Calculated properties

* HfGaF₅ (C2/c), Nb(Hf), 1 in 4: DD-RSH-CAM (remark: doubtful: differences from other cells or methods may come from unequal k-meshes, smearings or other settings) largest single-site spin moment (m_max) 0.566 μB
* Rb₂CoI₄ (P2₁/m): EV93 largest single-site spin moment (m_max) 2.370 μB
* Sr2OsRhO6 (R-3): DFT (r2SCAN) largest single-site spin moment (m_max) 1.924 μB, median optical transition energy 2.357 eV
* ZrTa2MoS8 (Pmm2): hybrid DFT (HSE06) largest single-site spin moment (m_max) 0.423 μB
* WMo₃Se₇Te (Pm), V(Mo)⁰ (next to 6 Se), 24-atom cell: DFT-PBEsol largest single-site spin moment (m_max) 0.000 μB
* HfVS₂Te₂, 2D sheet: HSE03 largest single-site spin moment (m_max) 1.720 μB
* TbSeO₃Cl (Pnma): EV93 largest single-site spin moment (m_max) 5.793 μB
* MgZr₃Co₂ (110) surface (P4/mmm), 6.5 Å film: DFT-PBEsol largest single-site spin moment (m_max) 0.000 μB
* Tm, (001) film, about 8 Å thick, with Y for the outermost Tm: DFT (r2SCAN) largest single-site spin moment (m_max) 1.191 μB
* UPO₄Cl (001) surface (Cmcm), 7.0 Å film: MS-PBEl largest single-site spin moment (m_max) 1.971 μB
* Ba3MnNb2O9 (P-3m1): DFT (r2SCAN) largest single-site spin moment (m_max) 4.342 μB [experiment: ordered moment 4.91 μB (for Mn, 1.5 K, neutron powder diffraction)]
* Fe₂Ga₂S₅ (P3̄m1), 2D sheet, 2 layers: r2SCAN+rVV10 (remark: not the ground state) largest single-site spin moment (m_max) 3.566 μB